Relaxed structures from a DFT study of interstitial Ni in In2O3 (Ia-3)

They can include metastable forms, forms that only their symmetry keeps from distorting, and reference structures, such as a clean host or a free molecule. Many lattices were held, and may come from another functional.

A supercell with the defect (32 In, 1 Ni and 48 O atoms, charge +2, net moment 2 μB), relaxed in r2SCAN:
81
Lattice="0 0 -10.1756 0 10.1756 0 10.1756 0 0" pbc="T T T"
In 5.075 10.173 -10.169
O 3.495 1.333 -9.176
O 6.506 3.739 -9.199
O 1.422 6.434 -9.186
O 8.701 8.77 -9.188
Ni 1.236 1.237 -8.939
O 6.434 0.99 -8.754
O 9.329 1.35 -8.847
O 0.999 3.495 -8.843
O 3.751 4.127 -8.772
O 6.067 6.512 -8.83
O 4.123 8.736 -8.809
O 1.329 9.329 -8.826
O 8.846 6.017 -8.749
In 5.072 2.555 -7.961
In 10.161 7.609 -7.963
In 7.978 0 -7.624
In 2.215 5.072 -7.621
In 7.267 5.092 -7.629
In 3 10.055 -7.516
In 5.121 7.602 -7.271
In 10.055 2.66 -7.175
O 1.333 1 -6.681
O 8.785 4.178 -6.458
O 3.748 6.046 -6.519
O 6.441 9.211 -6.516
O 4.127 1.403 -6.425
O 6.046 3.657 -6.427
O 0.977 6.506 -6.437
O 9.219 8.767 -6.446
O 8.736 1.367 -6.053
O 6.522 6.431 -6.053
O 1.403 3.751 -6.049
O 3.718 8.785 -5.998
In 10.173 0.007 -5.101
In 2.555 2.215 -5.104
In 7.602 2.904 -5.054
In 5.093 5.093 -5.083
In 10.174 5.111 -5.06
In 2.546 7.267 -5.084
In 7.634 7.978 -5.09
In 5.116 10.174 -5.064
O 1.427 8.846 -4.159
O 6.511 1.345 -4.109
O 3.657 3.748 -4.129
O 8.737 6.433 -4.118
O 3.739 0.977 -3.67
O 0.99 1.422 -3.742
O 9.211 3.66 -3.734
O 6.431 4.123 -3.654
O 1.345 6.067 -3.664
O 4.123 6.522 -3.745
O 6.058 8.737 -3.743
O 8.832 9.218 -3.663
In 5.092 2.546 -2.909
In 10.162 7.612 -2.939
In 2.904 5.121 -2.573
In 2.213 10.161 -2.567
In 7.236 10.162 -2.564
In 7.978 5.086 -2.541
In 0 2.551 -2.198
In 5.086 7.634 -2.198
O 8.77 0.988 -1.475
O 4.178 3.718 -1.391
O 1.367 4.123 -1.44
O 6.433 6.058 -1.439
O 0.988 8.701 -1.406
O 3.73 9.219 -1.408
O 6.017 1.427 -1.329
O 9.218 6.513 -1.344
O 8.767 3.73 -0.957
O 3.66 6.442 -0.965
O 6.513 8.832 -0.958
O 1.35 1.329 -0.847
In 9.923 9.923 -0.253
In 2.66 3 -0.121
In 7.609 2.213 -0.015
In 0.007 5.075 -0.003
In 5.111 5.116 -0.002
In 7.612 7.236 -0.014
In 2.551 7.978 0

A supercell with the defect (64 In, 1 Ni and 96 O atoms, charge +2, net moment 2 μB), relaxed in r2SCAN:
161
Lattice="-10.1756 -10.1756 0 -10.1756 0 -10.1756 0 -10.1756 -10.1756" pbc="T T T"
O -11.607 -11.53 -19.379
O -14.289 -13.837 -19.017
O -16.611 -16.234 -18.932
In -13.088 -15.253 -17.819
In -12.388 -10.176 -17.812
In -15.235 -12.753 -17.45
In -10.183 -7.634 -17.47
O -16.612 -14.298 -16.693
O -13.924 -11.145 -16.694
O -8.835 -9.206 -16.679
O -16.233 -18.933 -16.611
O -14.297 -16.693 -16.612
O -11.151 -11.608 -16.607
O -18.932 -16.611 -16.233
O -13.834 -13.926 -16.229
O -11.605 -8.837 -16.232
In -15.269 -15.269 -15.269
In -17.818 -13.089 -15.253
In -12.715 -12.376 -15.27
In -10.181 -10.176 -15.262
In -7.632 -7.977 -15.269
In -12.753 -17.45 -15.235
In -10.174 -15.238 -15.238
In -15.237 -10.174 -15.238
O -13.837 -19.017 -14.289
O -16.693 -16.612 -14.298
O -11.617 -13.924 -14.291
O -8.748 -11.519 -14.307
O -13.842 -8.823 -14.291
O -11.144 -16.694 -13.925
O -16.229 -13.835 -13.926
O -14.29 -11.617 -13.924
O -9.191 -8.761 -13.861
O -11.144 -6.515 -13.909
O -13.925 -16.229 -13.835
O -19.017 -14.289 -13.837
O -8.823 -14.291 -13.842
O -11.519 -11.145 -13.824
O -6.434 -9.206 -13.837
In -15.252 -17.819 -13.089
In -10.182 -12.748 -13.11
In -17.45 -15.235 -12.753
In -12.376 -15.27 -12.716
In -13.11 -10.182 -12.748
In -7.967 -10.188 -12.732
In -2.893 -10.185 -12.714
In -12.376 -5.084 -12.725
In -10.176 -17.812 -12.388
In -15.27 -12.716 -12.377
In -5.084 -12.725 -12.376
In -10.178 -7.622 -12.367
O -11.529 -19.379 -11.607
O -8.836 -16.232 -11.605
O -13.924 -14.291 -11.617
O -9.189 -11.649 -11.574
O -16.606 -11.151 -11.607
O -6.448 -11.131 -11.581
O -11.574 -9.19 -11.649
O -5.992 -6.468 -11.565
O -8.807 -6.058 -11.617
O -11.145 -13.824 -11.519
O -19.378 -11.607 -11.529
O -4.146 -8.752 -11.509
O -14.307 -8.748 -11.519
O -11.138 -3.678 -11.522
O -11.607 -16.607 -11.151
O -16.694 -13.925 -11.145
O -6.514 -13.909 -11.145
O -13.824 -11.519 -11.145
O -3.677 -11.522 -11.138
O -11.58 -6.448 -11.131
O -8.824 -8.845 -11.007
In -10.421 -10.422 -10.422
In -7.516 -7.174 -10.295
In -7.633 -17.47 -10.183
In -10.176 -15.262 -10.181
In -15.237 -15.238 -10.174
In -12.748 -13.11 -10.183
In -17.812 -12.388 -10.176
In -7.621 -12.367 -10.178
In -15.261 -10.181 -10.176
In -5.105 -10.176 -10.172
In -12.732 -7.967 -10.188
In -2.557 -7.972 -10.182
In -10.172 -5.105 -10.176
In -12.713 -2.894 -10.185
O -8.761 -13.861 -9.191
O -11.649 -11.574 -9.19
O -16.679 -8.836 -9.206
O -6.693 -8.843 -9.176
O -13.836 -6.434 -9.206
O -3.672 -6.436 -9.2
O -8.744 -3.807 -9.2
Ni -8.931 -8.932 -8.932
O -9.206 -16.679 -8.835
O -14.291 -13.842 -8.823
O -16.231 -11.605 -8.837
O -6.058 -11.617 -8.807
O -8.845 -11.008 -8.824
O -13.86 -9.191 -8.762
O -11.007 -8.824 -8.845
O -0.996 -8.757 -8.835
O -9.175 -6.693 -8.843
O -6.423 -6.055 -8.769
O -11.509 -4.146 -8.752
O -8.834 -0.996 -8.757
O -11.519 -14.307 -8.748
O -3.807 -9.199 -8.745
In -10.188 -12.732 -7.967
In -15.269 -7.633 -7.977
In -5.102 -7.621 -7.961
In -10.182 -2.558 -7.972
In -7.977 -15.269 -7.633
In -17.469 -10.183 -7.634
In -12.366 -10.178 -7.622
In -7.96 -5.103 -7.621
In -2.886 -5.097 -7.621
In -7.173 -10.295 -7.517
In -5.085 -2.543 -7.288
In -10.295 -7.517 -7.174
O -8.843 -9.176 -6.694
O -13.908 -11.145 -6.514
O -1.347 -6.066 -6.508
O -11.565 -5.993 -6.468
O -6.426 -4.127 -6.518
O -9.206 -13.836 -6.434
O -11.13 -11.581 -6.448
O -6.055 -8.769 -6.424
O -4.127 -6.517 -6.426
O -9.2 -3.672 -6.436
O -11.617 -8.807 -6.058
O -8.768 -6.424 -6.055
O -3.659 -3.741 -6.061
O -6.508 -1.348 -6.066
O -6.467 -11.565 -5.993
In -12.724 -12.376 -5.084
In -10.175 -10.172 -5.106
In -7.62 -7.961 -5.103
In -2.542 -7.288 -5.086
In -5.079 -5.079 -5.079
In -0.006 -5.093 -5.089
In -7.621 -2.887 -5.097
In -5.089 -0.006 -5.093
O -8.751 -11.509 -4.146
O -6.517 -6.426 -4.127
O -1.425 -3.74 -4.122
O -9.2 -8.744 -3.808
O -11.522 -11.138 -3.678
O -6.436 -9.2 -3.672
O -3.74 -6.061 -3.659
O -6.061 -3.659 -3.741
O -4.122 -1.425 -3.74
In -10.185 -12.714 -2.893
In -5.096 -7.621 -2.887
In -7.971 -10.182 -2.558
In -7.287 -5.086 -2.543
O -3.74 -4.122 -1.426
O -6.065 -6.508 -1.348
O -8.756 -8.834 -0.996
In -5.093 -5.089 -0.007
In -0.008 -0.008 -0.008

A supercell with the defect (32 In, 1 Ni and 48 O atoms, charge +2, net moment 2 μB), relaxed in HSE06:
81
Lattice="0 0 -10.1514 0 10.1514 0 10.1514 0 0" pbc="T T T"
In 5.06 10.146 -10.149
O 3.478 1.331 -9.154
O 6.488 3.726 -9.178
O 1.414 6.414 -9.166
O 8.681 8.744 -9.172
Ni 1.235 1.235 -8.917
O 9.303 1.342 -8.825
O 0.998 3.477 -8.82
O 3.74 4.115 -8.755
O 6.053 6.491 -8.811
O 4.111 8.715 -8.79
O 1.327 9.302 -8.81
O 6.415 0.986 -8.738
O 8.823 6 -8.732
In 5.058 2.547 -7.945
In 10.135 7.586 -7.949
In 2.207 5.057 -7.604
In 7.246 5.077 -7.614
In 7.959 10.148 -7.611
In 2.999 10.027 -7.5
In 5.108 7.581 -7.256
In 10.028 2.652 -7.154
O 1.332 0.998 -6.674
O 3.736 6.031 -6.504
O 6.426 9.185 -6.502
O 4.115 1.396 -6.412
O 6.032 3.647 -6.416
O 8.762 4.163 -6.444
O 0.974 6.487 -6.426
O 9.194 8.745 -6.437
O 8.715 1.361 -6.041
O 1.397 3.739 -6.037
O 6.503 6.414 -6.043
O 3.708 8.761 -5.988
In 10.146 0.002 -5.092
In 2.548 2.206 -5.094
In 5.079 5.078 -5.073
In 2.538 7.246 -5.075
In 7.614 7.958 -5.081
In 5.102 10.147 -5.054
In 7.582 2.896 -5.044
In 10.147 5.097 -5.05
O 1.42 8.822 -4.151
O 6.492 1.34 -4.099
O 3.648 3.736 -4.12
O 8.716 6.416 -4.11
O 3.726 0.974 -3.665
O 0.986 1.413 -3.737
O 9.186 3.65 -3.726
O 1.341 6.052 -3.66
O 4.109 6.503 -3.738
O 6.042 8.715 -3.735
O 8.807 9.19 -3.66
O 6.414 4.108 -3.649
In 5.077 2.538 -2.906
In 10.135 7.59 -2.936
In 2.897 5.108 -2.57
In 2.203 10.134 -2.565
In 7.216 10.134 -2.561
In 7.958 5.071 -2.538
In 10.149 2.541 -2.193
In 5.071 7.613 -2.194
O 8.745 0.979 -1.471
O 4.164 3.708 -1.391
O 1.362 4.111 -1.437
O 6.417 6.041 -1.436
O 0.98 8.681 -1.407
O 3.715 9.193 -1.406
O 6.001 1.419 -1.33
O 9.19 6.491 -1.345
O 8.746 3.714 -0.958
O 3.651 6.426 -0.967
O 6.492 8.806 -0.962
O 1.343 1.327 -0.849
In 9.896 9.896 -0.256
In 2.652 2.998 -0.124
In 7.587 2.202 -0.018
In 0.003 5.059 -0.006
In 5.098 5.102 -0.005
In 7.591 7.215 -0.017
In 2.541 7.958 -0.003

A supercell with the defect (32 In, 1 Ni and 48 O atoms, charge +2, net moment 2 μB), relaxed in PBEsol:
81
Lattice="0 0 -10.1698 0 10.1698 0 10.1698 0 0" pbc="T T T"
In 5.073 10.164 -10.168
O 3.507 1.327 -9.182
O 6.497 3.734 -9.197
O 1.416 6.434 -9.18
O 8.694 8.765 -9.182
Ni 1.223 1.222 -8.948
O 6.435 0.99 -8.754
O 9.322 1.35 -8.844
O 0.989 3.506 -8.843
O 3.745 4.121 -8.767
O 6.062 6.504 -8.828
O 4.117 8.731 -8.809
O 1.327 9.321 -8.82
O 8.837 6.016 -8.749
In 5.069 2.552 -7.963
In 10.151 7.602 -7.961
In 2.208 5.068 -7.618
In 7.26 5.086 -7.628
In 7.973 10.168 -7.62
In 2.994 10.057 -7.521
In 5.114 7.597 -7.269
In 10.058 2.649 -7.176
O 1.327 0.988 -6.664
O 8.781 4.168 -6.458
O 3.743 6.043 -6.515
O 6.435 9.201 -6.514
O 4.122 1.403 -6.426
O 6.043 3.654 -6.428
O 0.974 6.496 -6.435
O 9.208 8.758 -6.443
O 8.732 1.361 -6.053
O 6.514 6.423 -6.054
O 1.403 3.744 -6.049
O 3.712 8.78 -6.002
In 10.165 0.002 -5.098
In 2.553 2.207 -5.102
In 7.597 2.901 -5.057
In 5.087 5.086 -5.083
In 10.166 5.103 -5.06
In 2.542 7.259 -5.084
In 7.627 7.971 -5.09
In 5.11 10.165 -5.067
O 1.422 8.836 -4.154
O 6.504 1.342 -4.109
O 3.655 3.742 -4.127
O 8.73 6.425 -4.118
O 3.735 0.973 -3.674
O 0.99 1.416 -3.735
O 9.202 3.656 -3.736
O 6.424 4.116 -3.657
O 1.342 6.061 -3.666
O 4.117 6.513 -3.746
O 6.053 8.729 -3.744
O 8.824 9.208 -3.665
In 5.086 2.542 -2.911
In 10.153 7.604 -2.941
In 2.901 5.113 -2.573
In 2.21 10.15 -2.568
In 7.23 10.153 -2.566
In 7.972 5.08 -2.544
In 10.168 2.55 -2.197
In 5.081 7.626 -2.199
O 8.766 0.988 -1.476
O 4.169 3.711 -1.39
O 1.362 4.116 -1.439
O 6.426 6.052 -1.441
O 0.988 8.693 -1.405
O 3.727 9.207 -1.412
O 6.017 1.421 -1.334
O 9.209 6.505 -1.346
O 8.759 3.727 -0.963
O 3.657 6.434 -0.969
O 6.505 8.823 -0.962
O 1.351 1.326 -0.848
In 9.917 9.916 -0.254
In 2.65 2.994 -0.113
In 7.603 2.209 -0.02
In 0.003 5.072 -0.005
In 5.104 5.11 -0.005
In 7.605 7.229 -0.017
In 2.551 7.973 -0.002
